Computed values

Task: estimate the MACE-MPA-0 (machine-learned potential) result for tetragonal ordered CaMg0.5Hg0.5P2 [I-4m2].
Answer: volume 21 Å³/atom

Q: What does DFT (PBEsol) give for monoclinic silver zinc indium selenide AgZnInSe3 [Cm]?
A: The lowest optical phonon at the zone centre (negative if imaginary) is 32.24 cm⁻¹.

Q: What does PBEsol+SOC give for trigonal mercury manganese telluride HgMnTe2 [P3m1] (remark: not the ground state)?
A: The net magnetic moment is 1.2 μB/atom.

Q: What does LDA+SOC give for cubic rubidium palladium hydride Rb2PdH6 [Fm-3m]?
A: The formation energy is -0.4 eV/atom.

Task: estimate the hybrid DFT (HSE06) result for hexagonal potassium lutetium oxide KLuO2 [P63/mmc].
Answer: volume 15 Å³/atom

Q: What does DFT (r2SCAN) give for Ag3AsSe4 [P-43m]?
A: The volume is 26 Å³/atom.

When Bi4Se3 (R-3m) is measured, the volume is 30.08 Å³/atom (diffraction).
Task: estimate the r2SCAN+D3(BJ) result for laitakarite (Bi4Se3) [R-3m].
Answer: volume 31 Å³/atom

Task: estimate the r2SCAN+D3(BJ) result for GeH3BrClF [Pnma] (remark: without LO-TO splitting).
Answer: highest zone-center phonon frequency 2239 cm-1